(C6H13N2)(H2AsO4)·H2O (P-1): calculated and measured properties

Volume
- calculated, r2SCAN+rVV10: 8.02 Å³/atom
- calculated, MACE-MPA-0+D3(BJ) (machine-learned potential): 8.7 Å³/atom
- calculated, HSE06+D3: 8.173 Å³/atom
- expt.: 8.40 Å³/atom (120 K, diffraction)